Simulation summary

1. Y3Au3Sb4 (I-43d): HSEsol theoretical largest energy gap near the Fermi level 1.124 eV, theoretical E_gap (HOMO-LUMO) 1.124 eV
2. ordered In0.75Ga0.25Se0.5S0.5 (P3m1), substitutional Cd impurity at the In site (next to 1 In and 3 S), 1-in-12 replacement: HSE03 theoretical largest energy gap near the Fermi level 0.862 eV, theoretical E_gap (HOMO-LUMO) 0.000 eV
3. rutile SnO2 (P4_2/mnm), substitutional F impurity at the O site, 25% F doping, +3% biaxial strain in the (001) plane: PBE+D3 theoretical largest energy gap near the Fermi level 0.214 eV, theoretical E_gap (HOMO-LUMO) 0.000 eV; vs measured: undoped SnO2 (tetragonal, P42/mnm): band gap = 3.6 eV
4. ordered Mg0.5Zn0.5Al2O4 (F-43m), neutral Al vacancy, 28 atoms/cell: DFT (PBEsol) theoretical largest energy gap near the Fermi level 3.768 eV, theoretical E_gap (HOMO-LUMO) 0.000 eV
5. MgO, substitutional Sb impurity at the Mg site, 1-in-27 replacement: DFT (PBE) theoretical largest energy gap near the Fermi level 2.925 eV, theoretical E_gap (HOMO-LUMO) 0.000 eV; vs measured: undoped MgO (rock salt, Fm-3m): band gap = 7.83 eV
6. WSSe, neutral S vacancy in a sheet, 36 atoms/cell: HSE06 hybrid DFT theoretical largest energy gap near the Fermi level 1.770 eV, theoretical E_gap (HOMO-LUMO) 1.770 eV
7. Sn4Ge2SeTe5 (P3m1), neutral Sn vacancy (site 4 of 4), 36-atom cell: PBE0 theoretical largest energy gap near the Fermi level 0.579 eV, theoretical E_gap (HOMO-LUMO) 0.343 eV
8. MnZnF4 (Cmmm), neutral F vacancy (next to 2 Mn and 1 Zn), 24 atoms/cell: PBE+U theoretical largest energy gap near the Fermi level 1.702 eV, theoretical E_gap (HOMO-LUMO) 0.807 eV
9. ordered AlP0.25As0.5Sb0.25 (P3m1), neutral Al vacancy (next to 4 As), 32 atoms/cell: PBE+D3(BJ) (remark: doubtful: the moment doesn't fit the electron count, so bands are partly filled on this k-mesh) theoretical largest energy gap near the Fermi level 0.602 eV, theoretical E_gap (HOMO-LUMO) 0.000 eV
10. defect chalcopyrite HgGa2Se4, substitutional Br impurity at the Se site, 1-in-20 replacement: DFT-LDA theoretical largest energy gap near the Fermi level 0.856 eV, theoretical E_gap (HOMO-LUMO) 0.000 eV; vs measured: undoped HgGa2Se4 (defect chalcopyrite, I-4): band gap = 1.95 eV (298 K)
11. HgO (P3221), Cl substituting for O, under -0.75% of biaxial strain in the (0001) plane, 1 in 12: DFT-LDA theoretical largest energy gap near the Fermi level 0.533 eV, theoretical E_gap (HOMO-LUMO) 0.000 eV; vs measured: undoped HgO (Pnma): band gap = 2.2 eV
12. ScTaO4 (Cmmm): DFT (PBE) theoretical largest energy gap near the Fermi level 2.643 eV, theoretical E_gap (HOMO-LUMO) 2.643 eV